Calculated properties

monoclinic Cd4HgTe2Se3 [Cm, #8] by DFT-r2SCAN → hole mass (harmonic mean over directions) 0.160 m_e, energy of mixing from Cd4HgTe5 and Cd4HgSe5 in the Imm2 structure 13.81 meV/atom
trigonal WMoSe2Te2 [P3m1, #156], neutral antisite Te on the Se sublattice (next to 3 Mo), 24-atom host supercell by DFT-HSE06 → theoretical widest gap near the Fermi level 1.021 eV, theoretical gap between filled and empty levels 1.021 eV
tetragonal V2FePd [P4/mmm, #123], (110) facet, 3.8 Å thick layer by PET-OMat-S (machine-learned potential) → surface energy 2.28 J/m2
CdI2-type TiTe2, ultrathin sheet, 4-layer slab by DFT (LDA) → work function 5.11 eV; vs measured: TiTe2 (1T-CdI2 type, P-3m1): work function = 5.5 eV ((001) face, very-low-energy electron diffraction)